First-principles data

With r2SCAN meta-GGA, we obtain for hexagonal MoRh6Pd intermetallic [P-6m2] a net moment of 0.00 μB per atom.
Calculations on tetragonal SrLa2MnAl2O9 [I4/mmm] with HSE06 hybrid DFT yield a volume of 10.8 Å³ per atom.
With r2SCAN meta-GGA, we obtain for LiAg2VO4 [Pc] a net moment of 0.00 μB per atom.
With DD-r2SCANH with spin-orbit coupling, we obtain for monoclinic BeZrSiO5 [P21/c] a calculated band gap of 6.98 eV.
Calculations on orthorhombic sodium lithium silver chloride Na2Li2AgCl5 [Immm] with HSE06 hybrid DFT yield a calculated band gap of 4.27 eV.
With DFT (PBEsol), we obtain for tetragonal Sc2WOs4IrB2 [P4/mbm] a bulk modulus of 294 GPa.
Calculations on trigonal cobalt silver tin germanide CoAgSnGe2 [P3121] with r2SCAN meta-GGA (remark: the magnetic order is undecided) yield a net moment of 0.02 μB per atom.
Experimentally, NaNbO3 (Pmmn) has a volume of 12.15 Å³/atom (diffraction). Calculations on orthorhombic sodium niobate [Pbcm] with r2SCAN meta-GGA yield a volume of 14.2 Å³ per atom.
With r2SCAN meta-GGA, we obtain for tetragonal Ti2MnIn intermetallic [P4/mmm] a volume of 16.0 Å³ per atom.
With r2SCAN meta-GGA, we obtain for rhombohedral Ni2Bi3 intermetallic [R-3c] a net moment of 0.00 μB per atom.
Calculations on rhombohedral zirconium silver boride Zr2AgB3 [R-3m] (compare: mixture) with DFT (PBEsol) yield a volume in PBEsol of 12.40 Å³ per atom and a formation energy in PBEsol of -0.794 eV per atom.
Calculations on orthorhombic MgB6H5 [Imma] with r2SCAN meta-GGA yield an energy of formation of -0.21 eV per atom.
Calculations on Ni12Be5AlSi6 [P3] with r2SCAN meta-GGA yield a shear modulus of 109 GPa and a Young's modulus of 277 GPa.
Calculations on monoclinic Sr3O2(SO4) [P21/c] with r2SCAN meta-GGA yield a density of 4.17 g/cm³, an energy above competing phases of 44 meV/atom and a cohesive energy of 5.14 eV/atom.
Calculations on Ti3WN6 [Cm] with r2SCAN meta-GGA yield a net moment of 0.00 μB per atom.
Calculations on YSn2TaN4 [C2/c] with r2SCAN+rVV10 yield a density of 6.86 g/cm³, an energy above competing phases of 300 meV/atom and a cohesive energy of 5.53 eV/atom.